Simulation summary

AM05 run on perovskite strontium cobaltate, spins alternating (110) planes (remark: doubtful: it includes the strain energy of another functional's geometry) finished: relative energy (reference: run with ferromagnetic initial moments) = 212.1 meV per Co atom
PBE run on ordered TiS0.25Se1.75, nanosheet (remark: doubtful) finished: density of states within about 0.2 eV of the Fermi energy = 0.197 states/eV per atom
PBE run on In3PAs2 in P3m1 (remark: doubtful) finished: c44 = 22.78 GPa, Poisson's ratio ν_H in the Hill approximation = 0.295, empirical Vickers hardness estimate = 3.699 GPa, polycrystalline P-wave velocity = 4.068 km/s, speed of sound (shear waves, polycrystal) = 2.193 km/s, Debye temperature Θ_D from the average sound velocity = 238.5 K
PBE+D3(BJ) run on niobium molybdenum sulfide NbMo3S8 in Imm2, -1.6% uniaxial strain along [100] finished: length of lattice vector a = 3.139 angstrom, unit-cell edge length b = 23.86 angstrom, lattice constant c = 5.547 angstrom, ρ_calc = 5.093 g/cm3, average nearest-neighbor distance ⟨d_NN⟩ = 2.402 angstrom, shortest Nb–neighbor distance in the first coordination shell = 2.426 angstrom
PBE run on gallium mononitride (GaN), +2.4% biaxial strain in the (11-20) plane finished: volume per atom = 12 Å3/atom [experiment: unstrained GaN (P63mc): volume = 11.52 Å³/atom (diffraction)]
revPBE run on sodium bismuth ruthenium oxide NaBiRu2O6 in P4/mmm (remark: doubtful: it includes the strain energy of another functional's geometry) finished: formation enthalpy = -0.9 eV per atom
rVV10 run on B1 N2 Sb1 in C2/m, +2.4% biaxial strain in the (100) plane, other dimensions held finished: average nearest-neighbor distance ⟨d_NN⟩ = 1.643 angstrom, shortest Sb–neighbor distance in the first coordination shell = 2.051 angstrom, first-shell Sb bond distance (max.) = 2.151 angstrom
rigid-ion Morse (force field) run on ordered Zr0.5Ti0.5O2 in Pmma, -3% biaxial strain in the (001) plane finished: total energy per atom referenced to zero strain = 29.40 meV/atom, mean in-plane stress (negative in compression) = -12.21 GPa
revPBE run on Cd4 S3 Sn1 Te2 in I4mm, at 1.5 GPa finished: density of states within about 0.2 eV of the Fermi energy = 0.161 states/eV per atom
LDA run on iron monosulfide (FeS) in P4/nmm, -0.8% biaxial strain in the (001) plane finished: theoretical VBM–CBM gap = 0.0 eV [experiment: unstrained FeS (phase not stated): band gap = 0.1 eV]
LDA run on zirconium cadmium tin carbide Zr4CdSnC2 in P-6m2 finished: volume per atom = 17 Å3/atom
PET-MAD-S 1.6 (machine-learned potential) run on InB2P3 in R3 finished: formation enthalpy = 0.0 eV per atom
PET-OMat-S (machine-learned potential) run on P1 Pb1 Te3 in P2_1/c finished: formation enthalpy = -0.1 eV per atom
PBE run on Au in Im-3m finished: average band velocity magnitude at E_F = 13.98 10⁵ m/s
PBE run on TaRuCoPt intermetallic in P4mm finished: ρ_calc = 15.27 g/cm3, average nearest-neighbor distance ⟨d_NN⟩ = 2.623 angstrom, length of lattice vector a = 3.225 angstrom, lattice constant c = 5.603 angstrom, ⟨d⟩ from the Pt site to its 14 NNs = 2.852 angstrom
r2SCAN run on one-dimensional long-period superstructure PdCu3 in P4/mmm, at 4.5 GPa finished: density of states within about 0.4 eV of the Fermi energy = 0.266 states/eV per atom